{"formula": "MnPSe4", "sg": "C2/m, no. 12", "xc": "BEEF-vdW", "calculated band gap [eV]": 0.00}
{"formula": "Ba3Y4O9", "sg": "R3", "case": "+1% biaxial strain in the (10-10) plane", "xc": "hybrid DFT (HSE06)", "calculated band gap [eV]": 4.90, "measured": "unstrained Ba3Y4O9 (R3): band gap = 5.59 eV (powder, diffuse reflectance)"}
{"formula": "CoBa3", "sg": "Cmmm, no. 65", "xc": "PBEsol+DMFT", "calculated band gap [eV]": 0.00}
{"formula": "AuScBa2S6", "sg": "Fm-3m, no. 225", "xc": "BEEF-vdW", "calculated band gap [eV]": 0.00}
{"formula": "PtMg2O4", "sg": "Cmmm, no. 65", "xc": "vdW-DF3-opt2", "calculated band gap [eV]": 1.94}
{"formula": "ordered In0.2Al0.8Sb", "sg": "Imm2, no. 44", "xc": "hybrid DFT (HSE06)", "calculated band gap [eV]": 1.63}
{"formula": "Ga2AuCoLa", "sg": "P4/nmm, no. 129", "xc": "HSEsol", "calculated band gap [eV]": 0.00}
{"formula": "ordered Sr0.25Ca0.75Po", "sg": "Pm-3m, no. 221", "xc": "hybrid DFT (HSE06)", "calculated band gap [eV]": 2.16}
{"formula": "ScSeCl7", "sg": "P1", "case": "on the lattice of AlSeCl7", "xc": "r2SCAN+D3(BJ)", "calculated band gap [eV]": 3.27}
{"formula": "C14H12O8S4", "sg": "P-1, no. 2", "xc": "M06-2X", "calculated band gap [eV]": 4.00}
{"formula": "InAl4P2Sb3", "sg": "Imm2, no. 44", "case": "+0.75% uniaxial strain along [001]", "xc": "hybrid DFT (HSE06)", "calculated band gap [eV]": 1.38}
{"formula": "IrFe3", "sg": "P63/mmc, no. 194", "case": "-1.5% biaxial strain in the (0001) plane", "xc": "revTPSS", "calculated band gap [eV]": 0.00}
{"formula": "Pb3SnSe3Te", "sg": "Amm2", "xc": "DFT (r2SCAN)", "remark": "doubtful: the gap is so narrow that the bands may be crossed or inverted", "calculated band gap [eV]": 0.07}
{"formula": "Al2PtRu", "sg": "Pmmm, no. 47", "case": "P4/mmm order with 33% unlike pairs", "xc": "DFT (PBEsol)", "calculated band gap [eV]": 0.00}
{"formula": "LiLaPd", "sg": "P-62m", "case": "on the lattice of MgLaPd", "xc": "DFT (PBEsol)", "calculated band gap [eV]": 0.00}
{"formula": "C6H6O4", "sg": "P21, no. 4", "case": "at 4 GPa", "xc": "PBEsol+D3", "calculated band gap [eV]": 2.99}